Relaxed structures from a DFT study of interstitial Mn in HfO2 (Pca21)

They can include metastable forms and reference structures, such as a clean host or a free molecule. Learned potentials proposed many of the starting structures, and made any amorphous part.

A periodic cell (Hf32MnO64, charge +4, atomic moments summing to 2.9 μB), relaxed in r2SCAN with forces of up to 0.45 eV/Å left:
97
Lattice="10.4923 0 0 5.2462 -10.0601 0 5.2462 0 -10.1175" pbc="T T T"
Hf 18.53 -6.278 -10.109
Hf 13.322 -6.223 -10.091
Hf 10.672 -3.834 -10.093
Hf 13.298 -1.195 -10.1
O 9.271 -4.918 -8.864
O 14.527 -4.811 -8.867
O 6.739 -0.189 -8.853
O 14.55 -9.87 -8.838
O 19.988 -9.881 -8.823
O 17.189 -5.273 -8.837
O 11.916 -5.205 -8.843
O 11.869 -0.222 -8.839
O 16.297 -7.757 -8.489
O 5.996 -2.946 -8.369
O 8.59 -2.277 -8.415
O 11.111 -7.83 -8.348
O 13.741 -7.164 -8.299
O 11.176 -2.879 -8.29
O 13.853 -2.16 -8.324
O 8.561 -7.454 -8.186
Hf 15.511 -6.119 -7.598
Hf 10.41 -5.989 -7.597
Hf 7.706 -3.903 -7.605
Hf 12.943 -3.813 -7.593
Hf 5.115 -1.387 -7.597
Hf 12.939 -8.881 -7.541
Hf 10.164 -1.241 -7.531
Hf 17.556 -8.85 -7.433
Mn 9.761 -8.7 -7.411
O 11.066 -9.735 -6.554
O 8.615 -9.882 -6.491
O 8.566 -0.143 -6.366
O 16.4 -10.006 -6.268
O 6.441 -5.183 -6.31
O 11.726 -5.177 -6.297
O 9.095 -4.912 -6.323
O 14.322 -4.793 -6.305
O 9.807 -7.386 -6.041
O 14.978 -7.25 -5.916
O 7.066 -2.759 -5.935
O 12.377 -2.768 -5.838
O 9.739 -2.293 -5.751
O 4.547 -2.138 -5.794
O 7.024 -7.779 -5.684
O 12.401 -7.838 -5.716
Hf 13.351 -6.207 -5.053
Hf 5.424 -3.854 -5.053
Hf 8.032 -6.174 -5.044
Hf 10.723 -3.857 -5
Hf 13.301 -1.218 -4.988
Hf 8.066 -1.384 -4.87
Hf 15.798 -8.682 -4.752
Hf 10.715 -8.663 -4.687
O 6.732 -0.112 -3.877
O 9.377 -9.961 -3.83
O 6.722 -5.231 -3.776
O 11.986 -5.238 -3.77
O 9.32 -4.883 -3.787
O 14.605 -4.883 -3.761
O 12 -0.126 -3.806
O 14.607 -10.007 -3.741
O 8.916 -7.403 -3.541
O 14.113 -7.404 -3.429
O 6.127 -2.798 -3.364
O 11.312 -2.865 -3.273
O 3.434 -2.248 -3.302
O 6.156 -7.818 -3.107
O 11.451 -7.791 -3.074
O 8.706 -2.275 -3.139
Hf 7.837 -8.911 -2.543
Hf 13.088 -8.944 -2.482
Hf 10.382 -6.153 -2.473
Hf 7.744 -3.906 -2.466
Hf 13.027 -3.885 -2.497
Hf 5.151 -1.229 -2.54
Hf 10.43 -1.248 -2.472
Hf 5.128 -6.178 -2.449
O 9.17 -9.908 -1.291
O 9.147 -4.865 -1.262
O 1.334 -0.223 -1.304
O 6.55 -0.243 -1.314
O 14.431 -9.907 -1.214
O 11.78 -5.269 -1.239
O 6.499 -5.208 -1.232
O 3.862 -4.905 -1.239
O 9.764 -7.253 -0.815
O 1.936 -2.862 -0.763
O 4.568 -2.218 -0.8
O 12.475 -7.97 -0.685
O 7.232 -7.909 -0.712
O 4.55 -7.255 -0.726
O 7.186 -2.863 -0.698
O 9.833 -2.181 -0.667
Hf 5.529 -8.942 -0.13
Hf 10.662 -8.941 -0.074
Hf 10.716 -3.885 -0.023
Hf 2.835 -1.183 -0.002

A periodic cell (Hf32MnO64, charge -3), relaxed in r2SCAN with forces of up to 0.28 eV/Å left:
97
Lattice="10.4923 0 0 5.2462 -10.0601 0 5.2462 0 -10.1175" pbc="T T T"
O 10.07 -1.856 -9.964
Hf 8.065 -1.205 -10.046
Hf 11.13 -3.77 -9.893
O 19.731 -9.847 -8.938
O 14.447 -9.738 -8.857
O 17.125 -5.228 -8.866
O 14.526 -4.873 -8.867
O 9.266 -4.787 -8.929
O 6.58 -0.197 -8.89
O 11.89 -0.188 -8.9
O 11.951 -5.366 -8.755
O 16.462 -7.885 -8.38
O 13.79 -2.179 -8.411
O 11.175 -7.911 -8.323
O 8.576 -7.196 -8.291
O 13.831 -7.202 -8.299
O 5.935 -2.876 -8.34
O 8.439 -2.023 -8.02
O 11.21 -2.955 -7.938
Hf 5.066 -1.164 -7.675
Hf 10.279 -1.167 -7.651
Hf 12.916 -8.89 -7.612
Hf 18.172 -8.889 -7.627
Hf 10.322 -6.192 -7.616
Hf 15.575 -6.237 -7.611
Hf 7.701 -3.861 -7.613
Hf 13.007 -3.859 -7.515
O 9.108 -9.883 -6.439
O 6.48 -5.236 -6.357
O 9.099 -4.84 -6.364
O 6.448 -0.214 -6.39
O 11.708 -0.18 -6.381
O 14.342 -9.846 -6.344
O 11.722 -5.231 -6.31
O 14.356 -4.891 -6.34
O 4.541 -2.206 -5.925
O 7.175 -7.894 -5.813
O 12.418 -7.873 -5.827
O 9.804 -7.194 -5.787
O 15.063 -7.217 -5.808
O 7.189 -2.909 -5.776
O 12.51 -2.902 -5.666
O 9.845 -2.124 -5.74
Hf 10.673 -8.926 -5.053
Hf 15.911 -8.9 -5.071
Hf 8.064 -6.224 -5.08
Hf 13.288 -6.219 -5.051
Hf 5.428 -3.853 -5.107
Hf 10.7 -3.832 -5.106
Hf 8.048 -1.186 -5.118
Hf 13.355 -1.113 -5.094
O 6.782 -0.062 -3.951
O 9.147 -9.681 -3.947
O 14.569 -4.85 -3.851
O 14.572 -9.893 -3.829
O 6.662 -5.252 -3.825
O 11.902 -5.255 -3.806
O 9.292 -4.819 -3.841
O 11.897 -0.214 -3.842
O 6.004 -2.877 -3.392
O 3.42 -2.109 -3.408
O 5.96 -7.895 -3.25
O 11.19 -7.868 -3.273
O 13.859 -7.252 -3.32
O 11.188 -2.848 -3.287
O 8.584 -2.177 -3.304
O 8.543 -7.15 -3.235
Hf 7.737 -8.937 -2.578
Hf 12.924 -8.904 -2.603
Hf 10.323 -6.188 -2.566
Hf 7.702 -3.877 -2.633
Hf 12.976 -3.736 -2.612
Hf 10.332 -1.17 -2.583
Hf 5.061 -6.179 -2.496
Hf 4.988 -1.737 -2.039
O 3.514 -5.145 -1.458
O 9.099 -9.999 -1.322
O 14.343 -9.836 -1.333
O 9.027 -4.824 -1.284
O 1.198 -0.184 -1.328
O 6.48 -0.19 -1.333
O 6.518 -5.25 -1.24
O 11.552 -5.241 -1.238
O 7.094 -2.671 -0.983
O 12.382 -7.919 -0.761
O 9.762 -7.254 -0.761
O 9.737 -2.159 -0.77
O 7.194 -7.937 -0.715
O 4.556 -7.211 -0.699
O 12.278 -2.878 -0.733
Mn 3.791 -3.387 -0.56
Hf 10.632 -8.964 -0.082
Hf 5.44 -8.889 -0.051
Hf 8.055 -1.075 -0.089
Hf 8.061 -6.255 -0.019
Hf 13.197 -6.255 -0.001
Hf 10.598 -3.868 -0.028

A periodic cell (Hf64MnO128, charge +3, atomic moments summing to 1.9 μB), relaxed in r2SCAN:
193
Lattice="0 10.0601 10.1175 0 10.0601 -10.1175 -10.4923 10.0601 0" pbc="T T T"
O -3.826 14.912 -8.851
O -1.048 10.158 -8.81
O -6.445 15.299 -8.845
O -1.916 12.887 -8.335
O -7.122 17.946 -8.29
Hf -5.42 13.921 -7.579
Hf -8.029 16.254 -7.571
Hf -2.807 11.258 -7.535
Hf -0.269 8.777 -7.448
O -9.352 20.001 -6.406
O -1.488 10.21 -6.271
O -4.046 14.912 -6.316
O -6.675 15.285 -6.315
O -3.365 12.237 -5.763
O -5.966 12.92 -5.777
O -0.766 12.903 -5.787
O -8.638 17.301 -5.823
O -3.352 17.284 -5.797
O -5.964 17.928 -5.784
O -0.768 7.843 -5.723
O -8.687 22.354 -5.595
Hf -2.527 8.863 -5.007
Hf -5.101 11.241 -5.043
Hf -7.697 13.908 -5.049
Hf -2.472 13.925 -5.042
Hf -10.324 16.224 -5.025
Hf -5.079 16.259 -5.045
Hf -7.702 18.916 -5.045
Hf -10.425 21.299 -5.002
O -1.211 5.214 -3.778
O -3.871 9.87 -3.777
O -6.485 10.25 -3.76
O -1.252 10.229 -3.768
O -9.081 14.905 -3.788
O -3.856 14.889 -3.776
O -6.457 15.266 -3.794
O -1.233 15.275 -3.782
O -9.109 19.924 -3.837
O -3.85 19.936 -3.788
O -6.471 20.311 -3.813
O -9.099 24.958 -3.781
O -1.906 12.899 -3.274
O -9.778 17.268 -3.255
O -7.159 17.949 -3.273
O -7.155 22.979 -3.264
O -1.927 7.886 -3.218
O -4.539 12.227 -3.232
O -7.155 12.908 -3.247
O -4.543 17.265 -3.248
O -1.935 17.945 -3.244
O -9.831 22.255 -3.185
Hf -8.106 11.216 -2.64
Hf -0.187 3.857 -2.518
Hf -2.792 6.204 -2.505
Hf -5.421 8.868 -2.522
Hf -0.165 8.891 -2.522
Hf -2.77 11.224 -2.55
Hf -5.407 13.913 -2.548
Hf -0.176 13.905 -2.505
Hf -8.045 16.295 -2.543
Hf -2.809 16.268 -2.522
Hf -5.41 18.964 -2.523
Hf -8.047 21.291 -2.537
O -1.411 5.216 -1.256
O -4.006 9.854 -1.257
O -9.285 14.932 -1.266
O -6.627 15.293 -1.291
O -1.411 15.296 -1.259
O -9.264 19.921 -1.278
O -4.042 19.933 -1.251
O -6.653 20.315 -1.275
O -9.282 24.963 -1.262
O -6.833 10.275 -1.22
O -1.394 10.259 -1.248
O -4.053 14.887 -1.245
O -8.55 12.347 -0.777
O -3.219 12.302 -0.79
O -8.597 27.305 -0.772
O -0.672 2.866 -0.711
O -3.321 7.207 -0.715
O -5.959 7.889 -0.738
O -0.674 7.886 -0.728
O -0.667 12.952 -0.689
O -8.551 17.248 -0.713
O -3.324 17.263 -0.71
O -5.942 17.946 -0.731
O -0.722 17.939 -0.73
O -8.547 22.296 -0.73
O -3.334 22.317 -0.735
O -5.944 22.989 -0.707
O -6.001 12.792 -0.639
Hf -2.452 3.856 0.01
Hf -5.052 6.19 0.006
Hf -2.385 8.86 0.019
Hf -2.401 13.967 0.017
Hf -7.739 14.139 -0.043
Hf -10.33 16.284 0.023
Hf -5.046 16.297 0.008
Hf -2.437 18.944 0.019
Hf -7.679 18.953 0
Hf -10.288 21.302 0.003
Hf -5.06 21.304 0.017
Hf -7.697 23.979 0.01
Hf -10.328 26.325 -0.015
Hf -7.678 8.708 0.06
Hf -10.346 11.257 0.057
Hf -4.72 11.255 0.075
Mn -7.217 11.465 0.207
O -8.573 10.333 1.062
O -6.133 10.182 1.161
O -1.205 5.213 1.272
O -3.612 9.934 1.311
O -1.105 10.245 1.294
O -9.063 14.932 1.282
O -3.812 14.914 1.277
O -6.451 15.229 1.258
O -1.181 15.31 1.287
O -9.018 19.953 1.261
O -3.764 19.96 1.286
O -6.413 20.298 1.27
O -9.074 25.019 1.274
O -7.199 12.756 1.599
O -9.694 27.497 1.693
O -4.505 7.236 1.776
O -1.87 7.861 1.799
O -4.437 12.292 1.829
O -1.877 12.933 1.794
O -9.766 17.273 1.808
O -4.54 17.262 1.815
O -7.147 17.935 1.809
O -1.934 17.914 1.836
O -9.75 22.319 1.807
O -4.538 22.302 1.825
O -7.156 22.993 1.813
O -9.811 12.272 1.9
Hf -2.787 6.21 2.538
Hf -0.141 8.883 2.545
Hf -5.377 13.937 2.53
Hf -0.157 13.913 2.536
Hf -5.411 18.949 2.544
Hf -8.024 21.304 2.54
Hf -0.204 3.875 2.561
Hf -5.353 8.868 2.572
Hf -2.692 11.278 2.611
Hf -2.804 16.245 2.556
Hf -8.047 16.302 2.569
Hf -8.086 11.389 2.868
O -1.433 5.222 3.811
O -4.043 9.903 3.812
O -6.694 10.189 3.77
O -1.403 10.23 3.832
O -9.291 14.902 3.81
O -4.066 14.873 3.803
O -6.649 15.262 3.788
O -1.424 15.266 3.816
O -9.279 19.937 3.789
O -4.074 19.931 3.82
O -6.668 20.306 3.812
O -9.285 24.971 3.799
O -6.123 12.791 4.149
O -0.714 7.881 4.349
O -0.741 12.886 4.311
O -3.357 17.244 4.344
O -8.588 17.259 4.349
O -5.972 17.935 4.337
O -3.365 12.26 4.37
O -8.588 22.289 4.363
Hf -2.454 8.871 5.09
Hf -5.081 11.235 5.071
Hf -2.454 13.918 5.097
Hf -7.699 13.986 5.112
Hf -10.351 16.269 5.086
Hf -5.082 16.271 5.069
Hf -7.7 18.936 5.057
Hf -10.339 21.281 5.052
O -3.838 14.923 6.329
O -6.46 15.274 6.321
O -9.11 19.907 6.298
O -1.224 10.259 6.353
O -4.55 12.25 6.842
O -1.917 12.923 6.886
O -9.797 17.265 6.875
O -4.543 17.29 6.862
O -7.16 17.945 6.868
O -9.8 22.304 6.851
Hf -0.19 8.892 7.613
Hf -2.801 11.229 7.604
Hf -5.416 13.911 7.62
Hf -8.052 16.257 7.581
O -1.454 10.267 8.9
O -4.034 14.909 8.858
O -6.662 15.285 8.853
O -9.374 19.998 8.851

A periodic cell (Hf64MnO128, charge +1, atomic moments summing to 1.9 μB), relaxed in r2SCAN with forces of up to 0.10 eV/Å left:
193
Lattice="0 10.0601 10.1175 0 10.0601 -10.1175 -10.4923 10.0601 0" pbc="T T T"
O -3.827 14.912 -8.854
O -6.448 15.28 -8.855
O -1.211 10.248 -8.846
O -9.083 19.89 -8.81
O -1.925 12.922 -8.305
O -7.147 17.919 -8.29
Hf -0.186 8.872 -7.572
Hf -2.798 11.239 -7.573
Hf -5.416 13.92 -7.581
Hf -8.045 16.245 -7.573
O -1.429 10.244 -6.312
O -4.036 14.907 -6.322
O -6.66 15.277 -6.323
O -9.319 19.935 -6.28
O -0.716 7.878 -5.773
O -3.336 12.234 -5.77
O -5.951 12.918 -5.78
O -0.72 12.921 -5.777
O -8.575 17.265 -5.771
O -3.33 17.273 -5.779
O -5.949 17.941 -5.764
O -8.613 22.321 -5.735
Hf -7.691 13.919 -5.053
Hf -2.454 13.92 -5.051
Hf -10.322 16.262 -5.053
Hf -2.459 8.88 -5.05
Hf -5.074 11.239 -5.046
Hf -5.07 16.258 -5.046
Hf -7.698 18.938 -5.025
Hf -10.35 21.31 -5.019
O -1.198 5.22 -3.786
O -3.837 9.873 -3.795
O -1.216 10.246 -3.785
O -6.462 10.251 -3.764
O -9.075 14.908 -3.79
O -3.831 14.905 -3.791
O -6.455 15.28 -3.798
O -1.214 15.283 -3.789
O -9.076 19.943 -3.777
O -3.828 19.942 -3.783
O -6.447 20.317 -3.782
O -9.079 24.966 -3.793
O -7.148 12.918 -3.261
O -1.902 12.913 -3.26
O -9.779 17.284 -3.258
O -7.156 22.985 -3.255
O -1.912 7.892 -3.239
O -4.529 12.236 -3.245
O -4.536 17.271 -3.244
O -7.154 17.964 -3.237
O -1.915 17.955 -3.235
O -9.791 22.294 -3.221
Hf -8.076 11.241 -2.61
Hf -0.168 3.862 -2.518
Hf -2.785 6.212 -2.518
Hf -5.412 8.87 -2.515
Hf -0.162 8.902 -2.519
Hf -2.776 11.23 -2.547
Hf -5.408 13.915 -2.528
Hf -0.169 13.922 -2.517
Hf -8.049 16.296 -2.547
Hf -2.796 16.267 -2.528
Hf -5.405 18.961 -2.514
Hf -8.034 21.303 -2.517
O -1.411 5.224 -1.26
O -4.011 9.858 -1.265
O -1.402 10.262 -1.258
O -4.029 14.915 -1.262
O -9.284 14.959 -1.269
O -1.405 15.298 -1.262
O -6.63 15.351 -1.29
O -9.276 19.941 -1.256
O -4.033 19.946 -1.258
O -6.654 20.322 -1.258
O -9.278 24.968 -1.266
O -6.742 10.3 -1.208
O -3.271 12.279 -0.764
O -8.625 12.388 -0.826
O -0.704 2.86 -0.715
O -3.322 7.207 -0.714
O -5.954 7.892 -0.724
O -0.693 7.898 -0.721
O -5.947 12.946 -0.708
O -0.683 12.944 -0.703
O -8.563 17.274 -0.71
O -3.318 17.273 -0.717
O -5.933 17.975 -0.7
O -0.698 17.962 -0.702
O -8.562 22.299 -0.711
O -3.33 22.306 -0.718
O -5.948 22.987 -0.719
O -8.592 27.32 -0.735
Hf -2.45 3.861 0.008
Hf -5.064 6.202 0.008
Hf -2.421 8.881 0.011
Hf -10.351 11.239 0.033
Hf -2.427 13.952 0.007
Hf -7.699 14.109 -0.038
Hf -10.329 16.289 0.016
Hf -5.046 16.298 0.001
Hf -7.688 18.959 0.01
Hf -2.452 18.959 0.012
Hf -10.308 21.307 0.012
Hf -5.071 21.304 0.011
Hf -7.691 23.984 0.007
Hf -10.324 26.324 0.006
Hf -7.705 8.798 0.054
Hf -4.865 11.254 0.051
Mn -7.302 11.521 0.24
O -1.202 5.218 1.269
O -3.742 9.889 1.299
O -6.36 10.19 1.27
O -1.169 10.249 1.279
O -9.073 14.925 1.273
O -3.828 14.912 1.269
O -6.454 15.287 1.261
O -1.206 15.288 1.27
O -9.058 19.943 1.269
O -3.828 19.939 1.272
O -6.445 20.318 1.275
O -9.078 24.962 1.264
O -7.198 12.844 1.708
O -4.525 7.216 1.806
O -1.893 7.876 1.806
O -9.82 12.223 1.837
O -4.49 12.258 1.832
O -1.902 12.922 1.802
O -9.778 17.276 1.815
O -4.534 17.269 1.817
O -1.917 17.947 1.817
O -7.159 17.955 1.822
O -9.775 22.298 1.825
O -4.538 22.3 1.815
O -7.159 22.984 1.814
O -9.781 27.319 1.814
Hf -0.18 3.859 2.545
Hf -2.788 6.207 2.537
Hf -0.158 8.891 2.541
Hf -5.406 13.931 2.531
Hf -0.169 13.916 2.535
Hf -2.791 16.269 2.544
Hf -5.414 18.956 2.535
Hf -8.031 21.3 2.542
Hf -5.39 8.869 2.574
Hf -2.744 11.249 2.577
Hf -8.048 16.293 2.556
Hf -8.108 11.202 2.658
O -1.418 5.221 3.799
O -4.037 9.886 3.811
O -6.67 10.227 3.818
O -1.405 10.24 3.813
O -9.289 14.911 3.799
O -4.051 14.895 3.789
O -6.662 15.268 3.78
O -1.418 15.275 3.8
O -9.276 19.932 3.794
O -4.044 19.935 3.801
O -6.656 20.308 3.81
O -9.285 24.96 3.798
O -0.705 7.888 4.348
O -5.981 12.893 4.285
O -0.717 12.907 4.326
O -3.333 17.258 4.345
O -5.956 17.941 4.341
O -3.326 12.239 4.366
O -8.575 17.263 4.352
O -8.571 22.288 4.355
Hf -10.328 21.291 5.048
Hf -2.447 8.882 5.084
Hf -5.075 11.241 5.074
Hf -7.697 13.933 5.072
Hf -2.446 13.922 5.076
Hf -10.331 16.268 5.073
Hf -5.071 16.268 5.063
Hf -7.69 18.941 5.062
O -1.204 10.255 6.337
O -3.827 14.922 6.323
O -6.454 15.283 6.316
O -9.087 19.924 6.311
O -9.791 22.305 6.835
O -4.536 12.25 6.865
O -1.909 12.931 6.879
O -9.788 17.269 6.876
O -4.54 17.282 6.871
O -7.161 17.951 6.876
Hf -0.172 8.893 7.61
Hf -2.791 11.246 7.598
Hf -5.415 13.923 7.6
Hf -8.047 16.262 7.585
O -6.658 15.289 8.848
O -1.426 10.257 8.867
O -4.035 14.912 8.853
O -9.306 19.995 8.857

A periodic cell (Hf64MnO128, charge -1), relaxed in r2SCAN with forces of up to 0.14 eV/Å left:
193
Lattice="0 10.0601 10.1175 0 10.0601 -10.1175 -10.4923 10.0601 0" pbc="T T T"
O -1.241 10.265 -8.863
O -3.832 14.906 -8.859
O -6.449 15.28 -8.863
O -9.231 19.691 -8.744
O -1.938 12.944 -8.273
O -7.16 17.938 -8.275
Hf -0.23 8.853 -7.559
Hf -2.781 11.224 -7.598
Hf -5.409 13.919 -7.598
Hf -8.048 16.265 -7.576
O -1.428 10.236 -6.314
O -4.035 14.902 -6.328
O -6.653 15.274 -6.331
O -9.306 19.915 -6.273
O -3.319 12.23 -5.777
O -5.939 12.912 -5.803
O -0.709 12.926 -5.76
O -8.562 17.251 -5.754
O -3.327 17.264 -5.786
O -5.941 17.946 -5.763
O -0.721 7.861 -5.727
O -8.588 22.314 -5.75
Hf -5.061 11.238 -5.062
Hf -7.685 13.914 -5.063
Hf -2.448 13.911 -5.05
Hf -5.069 16.258 -5.055
Hf -7.7 18.953 -5.054
Hf -2.456 8.878 -5.04
Hf -10.306 16.245 -5.04
Hf -10.309 21.306 -5.047
O -1.179 5.198 -3.774
O -3.827 9.877 -3.8
O -6.44 10.233 -3.815
O -1.199 10.246 -3.792
O -9.047 14.898 -3.781
O -3.823 14.906 -3.796
O -6.443 15.276 -3.804
O -1.201 15.28 -3.792
O -9.066 19.941 -3.775
O -3.828 19.93 -3.791
O -6.447 20.316 -3.795
O -9.066 24.972 -3.782
O -4.513 12.239 -3.261
O -7.12 12.894 -3.302
O -1.894 12.917 -3.255
O -9.779 17.278 -3.251
O -1.918 17.942 -3.261
O -1.916 7.892 -3.223
O -4.539 17.265 -3.247
O -7.157 17.963 -3.241
O -9.779 22.296 -3.231
O -7.156 22.981 -3.249
Hf -8.06 11.232 -2.6
Hf -0.143 3.819 -2.479
Hf -2.783 6.201 -2.509
Hf -5.426 8.882 -2.505
Hf -0.156 8.9 -2.528
Hf -2.768 11.229 -2.549
Hf -5.414 13.908 -2.53
Hf -0.159 13.927 -2.522
Hf -8.044 16.287 -2.534
Hf -2.79 16.267 -2.527
Hf -5.41 18.954 -2.529
Hf -8.03 21.3 -2.52
O -1.423 5.21 -1.25
O -3.977 9.84 -1.275
O -6.672 10.308 -1.28
O -1.384 10.265 -1.266
O -4.026 14.909 -1.269
O -9.308 14.993 -1.267
O -6.631 15.327 -1.292
O -1.403 15.289 -1.269
O -9.272 19.939 -1.263
O -4.042 19.944 -1.267
O -6.652 20.317 -1.268
O -9.275 24.968 -1.257
O -8.641 12.453 -0.979
O -3.26 12.268 -0.771
O -0.69 2.841 -0.681
O -3.318 7.199 -0.705
O -5.96 7.904 -0.723
O -0.693 7.898 -0.725
O -5.925 12.932 -0.718
O -0.673 12.94 -0.711
O -8.562 17.282 -0.705
O -3.328 17.273 -0.728
O -0.712 17.945 -0.714
O -5.937 17.969 -0.708
O -8.559 22.295 -0.714
O -3.327 22.295 -0.723
O -5.945 22.984 -0.726
O -8.601 27.342 -0.716
Hf -2.431 3.837 0.016
Hf -5.078 6.221 -0.001
Hf -2.424 8.886 -0.003
Hf -4.888 11.239 0.042
Hf -2.425 13.941 -0.003
Hf -7.715 14.062 -0.004
Hf -10.335 16.286 0.015
Hf -5.053 16.285 -0.007
Hf -7.69 18.958 0.002
Hf -2.438 18.975 -0.004
Hf -10.308 21.303 0.002
Hf -5.071 21.301 0
Hf -7.689 23.985 0
Hf -10.307 26.342 0.018
Hf -7.733 8.955 0.05
Hf -10.133 11.23 0.092
Mn -7.272 11.618 0.153
O -1.209 5.228 1.273
O -3.759 9.864 1.299
O -6.396 10.227 1.26
O -1.177 10.246 1.264
O -9.099 14.912 1.288
O -3.836 14.899 1.26
O -6.457 15.317 1.265
O -1.219 15.271 1.264
O -9.063 19.941 1.256
O -3.845 19.926 1.259
O -6.446 20.314 1.259
O -9.068 24.94 1.265
O -7.155 12.885 1.748
O -4.534 7.205 1.812
O -1.896 7.873 1.8
O -4.487 12.248 1.833
O -1.897 12.911 1.792
O -9.775 17.274 1.813
O -4.541 17.256 1.815
O -1.936 17.934 1.806
O -7.165 17.964 1.821
O -9.776 22.293 1.816
O -4.531 22.292 1.801
O -7.149 22.976 1.798
O -9.833 12.214 1.899
O -9.833 27.233 1.88
Hf -2.791 6.2 2.524
Hf -0.163 8.885 2.529
Hf -8.113 11.163 2.526
Hf -5.423 13.921 2.524
Hf -0.165 13.921 2.527
Hf -8.043 16.287 2.549
Hf -2.8 16.253 2.538
Hf -5.41 18.949 2.526
Hf -8.027 21.298 2.524
Hf -0.188 3.871 2.558
Hf -5.411 8.875 2.554
Hf -2.753 11.244 2.562
O -1.42 5.22 3.8
O -4.033 9.878 3.804
O -6.656 10.236 3.795
O -1.403 10.231 3.79
O -9.288 14.915 3.808
O -4.043 14.894 3.791
O -6.665 15.264 3.783
O -1.415 15.27 3.802
O -9.269 19.926 3.772
O -4.038 19.931 3.787
O -6.65 20.305 3.782
O -9.28 24.942 3.805
O -0.699 7.886 4.338
O -5.951 12.914 4.317
O -0.716 12.898 4.309
O -8.57 17.265 4.344
O -3.329 17.258 4.343
O -5.947 17.933 4.327
O -8.56 22.285 4.324
O -3.313 12.229 4.364
Hf -7.678 18.944 5.049
Hf -10.317 21.286 5.03
Hf -2.449 8.879 5.065
Hf -5.075 11.237 5.061
Hf -7.699 13.915 5.071
Hf -2.431 13.911 5.081
Hf -10.321 16.272 5.077
Hf -5.069 16.263 5.066
O -1.205 10.249 6.302
O -3.813 14.916 6.322
O -6.437 15.279 6.321
O -9.082 19.919 6.287
O -9.793 22.3 6.781
O -4.537 12.244 6.862
O -1.906 12.919 6.889
O -9.791 17.269 6.872
O -4.534 17.279 6.873
O -7.156 17.944 6.853
Hf -0.18 8.903 7.598
Hf -2.781 11.227 7.594
Hf -5.409 13.922 7.593
Hf -8.049 16.29 7.616
O -1.436 10.213 8.818
O -4.043 14.912 8.848
O -6.658 15.288 8.85
O -9.285 19.944 8.814
